Calculated properties

NaLaO2 (R3m) was studied in DFT-PBEsol, where its cell volume per atom equals 17 A^3/atom. Within PET-OMat-S+D3(BJ) (machine-learned potential), MgCdS₂ (R3m, rhombohedral) (+1% uniaxial strain along [0001]) is found to have a cell volume per atom of 24 A^3/atom. Within N12, Cs2LiYI6 (Fm-3m) is found to have a cell volume per atom of 43 A^3/atom. Within PET-OMAD-S (machine-learned potential), MgAg2GeS4 (I-42m) is found to have a cell volume per atom of 22 A^3/atom. Within DFT-HSE06, SrMg₂Sb₂ (I4/mmm, tetragonal) is found to have a cell volume per atom of 29 A^3/atom. As measured, SrMg2Sb2 (P-3m1) has a volume of 29.96 Å³/atom (diffraction). Within PBEsol+U, Mg2CdZnTe4 (Pmm2) is found to have a cell volume per atom of 32 A^3/atom. Within DFT-HSE06, SrAuSn2Si (I4mm) is found to have a cell volume per atom of 25 A^3/atom. LaZnIn₂ (P4/mmm, tetragonal) was studied in AM05, where its cell volume per atom equals 24 A^3/atom.